Calculated properties

1. BaSbO$_2$Cl (#63): DFT-PBEsol E$_f$ -2.21 eV atom⁻¹
2. ordered MgHfZr$_{0.5}$Ti$_{0.5}$O$_5$ (#8): DFT-PBEsol mean Ti–neighbor distance (6 nearest neighbors) 2.002 Å, mean Zr–neighbor distance (6 nearest neighbors) 2.095 Å
3. Na3Cl2Br (P-6m2), (11-20) surface, 4.0 Å film: PBEsol+D3 computed VBM–CBM gap 5.07 eV
4. Ge5STe4 (Cm), (010) surface, 8.3 Å film: HSE06@PBE computed VBM–CBM gap 1.25 eV
5. brunogeierite (GeFe$_2$O$_4$), neutral O vacancy (VO), 28-atom supercell, referenced to the pure elements: DFT-PBEsol ΔE$_f$ 2.88 eV
6. TiGeSi (#43), (010) surface, d$_{slab}$ = 10.8 Å: DFT-PBEsol specific surface energy 1.96 J/m2
7. VMo3Te4S4 (Pm): vdW-DF-cx (remark: doubtful: it includes the strain energy of another functional's geometry) ΔE$_{mix}$ vs. Pm VMo$_3$Te$_8$ and Pm VMo$_3$S$_8$ -16.41 meV/atom
8. In2PSb (R3m): MACE-MPA-0 (machine-learned potential) softest optical mode frequency at q = 0 (negative if unstable) 42.99 cm^-1
9. La$_2$Ni$_2$In (#127), neutral Ni on the In site (NiIn), simulation box of 30 atoms: DFT (r2SCAN) DOS within ~0.4 eV of E$_F$ 0.700 states/eV per atom
10. W2MoSi6 (C222): SevenNet-0 (machine-learned potential) mean atomic volume 13.6 A^3/atom
11. Zr$_2$Rh$_2$BiSb (#160): DFT-PBE conduction-band effective mass 1.68 m_0
12. Mg3ZnF8 (Immm): DFT-PBEsol density ρ 3.622 g/cm³, average nearest-neighbour interatomic distance 1.992 Å, length of lattice vector a 6.153 Å, length of lattice vector b 6.568 Å, lattice parameter c 6.586 Å, mean Zn–neighbor distance (6 nearest neighbors) 2.036 Å
13. Al3InP2As2 (Pm): DFT-PBE mean atomic volume 23.5 A^3/atom
14. Cs$_2$PbCdBrCl$_5$ (#47): DFT-PBEsol E$_f$ -1.50 eV atom⁻¹
15. ordered Al$_{0.125}$In$_{0.125}$Ga$_{0.75}$P$_{0.5}$As$_{0.5}$ (#1): HSE03 (remark: doubtful: it includes the strain energy of another functional's geometry) ΔE$_{mix}$ vs. Cm InGa$_3$P$_2$As$_2$ and Cm AlGa$_3$P$_2$As$_2$ 1.240 meV/atom
16. quartz (SiO$_2$) (#152), (0001) surface, d$_{slab}$ = 5.5 Å: PW91 E$_{vac}$ − E$_{VBM}$ 8.33 eV [measured: SiO2 (amorphous): ionisation energy 9.4 eV]
17. GaAl$_2$N$_3$ (#36), neutral Al on the Ga site (AlGa), simulation box of 48 atoms: optB88-vdW computed max. energy gap near E$_F$ 3.547 eV, computed highest occupied to lowest unoccupied eigenvalue gap 3.547 eV [measured: GaAl2N3 (alloy, P63mc): band gap 4.87 eV (film, optical transmittance and reflectance)]
18. tetragonal SrTiO3 (I4/mcm), (100) surface, 8.2 Å film: DFT-PBE (remark: doubtful: the cells may differ in a second way, such as a distortion that only some of them made, so their differences needn't come from the stated change) E$_{vac}$ − E$_{VBM}$ 6.15 eV [measured: SrTiO3 (cubic perovskite, Pm-3m): ionisation energy 7.5 eV ((001) face, photoelectron spectroscopy)]
19. Nb$_3$S$_4$ (#176), neutral S vacancy (VS) (6-fold site), S-rich limit, 28-atom supercell: MACE-MPA-0 (machine-learned potential) ΔE$_f$ 3.12 eV
20. ordered Ta$_{0.5}$Nb$_{0.5}$As$_{0.5}$P$_{0.5}$ (#44), (100) surface, d$_{slab}$ = 5.0 Å: DFT (LDA) specific surface energy 2.86 J/m2
21. rock-salt ZrN, neutral B interstitial ($\mathrm{B_{i}}$), simulation box of 32 atoms: DFT (r2SCAN) DOS within ~0.4 eV of E$_F$ 0.279 states/eV per atom
22. ordered Mg$_{0.25}$Zn$_{0.75}$O (#156), (11-20) surface, d$_{slab}$ = 6.6 Å: r2SCAN+rVV10 computed VBM–CBM gap 2.20 eV [measured: Mg0.25Zn0.75O (alloy, P63mc): band gap 3.83 eV (film, optical absorption)]
23. ordered Ba$_{0.5}$Sr$_{0.5}$TiO$_3$ (#160), As at the O position (AsO) (6-fold site), 1 in every 18 substituted: DFT-PBEsol substitution energy E$_{sub}$ 7.59 eV
24. K$_2$NiAs$_2$ (#63): PET-OMat-S (machine-learned potential) mean atomic volume 27.2 A^3/atom [measured: volume 26.32 Å³/atom (diffraction)]
25. PtAuIn$_4$ (#166), (11-20) surface, d$_{slab}$ = 4.6 Å: MACE-MPA-0 (machine-learned potential) specific surface energy 0.61 J/m2
26. Ti2PtPdSi2 (Pmn21), (100) surface, 3.8 Å film: DFT-PBE electron work function 4.47 eV
27. Cs$_2$PbO$_3$ (#63), neutral O vacancy (VO) (3-fold site), simulation box of 36 atoms: HSE06@PBE computed max. energy gap near E$_F$ 2.647 eV, computed highest occupied to lowest unoccupied eigenvalue gap 2.647 eV
28. FeCoNi$_2$B$_2$ (#42): LAK DOS within ~0.4 eV of E$_F$ 0.542 states/eV per atom, spin polarization near the Fermi level -47.52 %, maximum spin magnetic moment on a single atom 2.767 μB
29. Si$_4$Ge$_2$CSn (#156): GFN1-xTB (tight binding) mean atomic volume 20.2 A^3/atom
30. ordered In$_{0.25}$Ga$_{0.25}$Al$_{0.5}$N (#6): GW (G0W0 from PBE) computed VBM–CBM gap 2.64 eV
31. Bi$_2$O$_2$Se (#139), (101) surface, d$_{slab}$ = 7.4 Å: DFT-PBEsol E$_{vac}$ − E$_{VBM}$ 4.77 eV [measured: Bi2O2Se (I4/mmm): ionisation energy 5.1 eV (n-type, valence band level)]
32. gamma-InSe (R3m), sheet, 1 layer: hybrid DFT (HSE06) computed VBM–CBM gap 2.44 eV [measured: InSe (gamma, layered, R3m): optical gap 1.55 eV (few layers, 4 layers, 300 K, photoluminescence)]